First-principles data

r2SCAN+D3(BJ) predicts that Se [P3221] has a cell volume per atom of 28.5 Å³ per atom. In experiments on Se (P21/c), the volume is 28.47 Å³/atom (173 K, diffraction).
PBEsol gives Cu3TaS2Te2 [Cmm2] (+3% uniaxial strain along [010]) a lowest zone-centre optic mode frequency (negative when imaginary) of 67.68 cm⁻¹, a mean clamped-ion dielectric constant of 8.180 and a directionally averaged long-wavelength refractive index of 2.860.
SOGGA gives Ti2Zr2BiSb [No. 63] an electronic DOS in a window of about ±0.4 eV centered on the Fermi energy of 0.953 states/eV per atom.
WC gives TiAg2In [No. 216] (using the ZrAg2In cell parameters) an electronic DOS in a window of about ±0.2 eV centered on the Fermi energy of 0.724 states/eV per atom and a mean Fermi speed of 2.863 10⁵ m/s.
r2SCAN+D3(BJ)-ATM predicts that MoSiGe [No. 153] (under biaxial strain of +1.5% in the (0001) plane) has an E_strain of 7.244 meV atom⁻¹ and a mean biaxial stress (tension positive) of 5.351 GPa.
r2SCAN gives Zr2ZnC [P63/mmc] a cell volume per atom of 17.1 Å³ per atom.
r2SCAN gives TaNb2Si2C5 [P3m1] (remark: without LO-TO splitting) a maximum zone-center phonon frequency (no LO-TO splitting) of 807 cm⁻¹.
r2SCAN predicts that NaScO2 [No. 122] has a static dielectric constant κ of 6.6.
r2SCAN gives Mg7Sb [No. 187] a unit-cell parameter a of 6.310 Å, a length of lattice vector c of 5.238 Å, a density ρ of 2.683 g/cm^3 and a mean nearest-neighbour distance of 3.133 Å.
PBEsol+SOC predicts that MgYCo4 [F-43m] has a total magnetic moment per atom of 0.76 μ_B/atom.
PET-OMAD-S+D3(BJ) (machine-learned potential) predicts that KLi2Sb [No. 166] has a formation enthalpy of -0.59 eV/atom.
PET-MAD-S 1.6 (machine-learned potential) predicts that Hf2Si [No. 140] (-1% [110] uniaxial strain) has an E_strain of 1.308 meV atom⁻¹ and an applied uniaxial stress (σ > 0 for tension) of -2.183 GPa.
PBEsol+SOC predicts that Y2BiO2 [I4/mmm] has an electronic DOS in a window of about ±0.2 eV centered on the Fermi energy of 0.130 states/eV per atom.
SOGGA predicts that SrZnCdF6 [No. 149] has a cell volume per atom of 15.3 Å³ per atom.
r2SCAN+SOC gives ZrTaC [No. 11] a cell volume per atom of 15.3 Å³ per atom.
PBEsol gives AlRhF6 [No. 148] (+1.5% [1-100] uniaxial strain) (remark: without LO-TO splitting) a maximum zone-center phonon frequency (no LO-TO splitting) of 646 cm⁻¹.
vdW-DF-cx gives LuPd2Sn [No. 225] (under +2.25% shear between [001] and [110]) a calculated band gap Eg of 0.00 eV. When unstrained LuPd2Sn (BiF3 type, Fm-3m) is measured, the band gap is 0 eV (a metal, no gap).
MACE-MPA-0 (machine-learned potential) gives Na2Ga2O2SSe [Pm] a formation enthalpy of -1.46 eV/atom.
HSE06 predicts that Cs2HfBr6 [No. 166] (remark: doubtful: it includes the strain energy of another functional's geometry) has a formation enthalpy of -1.90 eV/atom. Measurements on Cs2HfBr6 (Fm-3m) find a formation enthalpy of -1793 kJ/mol (298 K).
PBEsol gives Ca2Mg2SeS3 [No. 38] (remark: doubtful) an electron effective mass m* of 0.57 m₀.
WC gives In3Al2PAs4 [R3m] a hole effective mass (harmonic mean over directions) of 0.115 m₀.
r2SCAN predicts that InAl4P3Sb2 [R3m] (remark: without LO-TO splitting) has a maximum zone-center phonon frequency (no LO-TO splitting) of 452 cm⁻¹.
HSE06 predicts that PbSb2O6 [C2/m] has a transverse acoustic velocity vT in polycrystalline form of 2.627 km/s and a Debye characteristic temperature from elastic data of 351.6 K.
PBEsol predicts that FeAsSe [P21/c] (remark: without LO-TO splitting) has a maximum zone-center phonon frequency (no LO-TO splitting) of 354 cm⁻¹.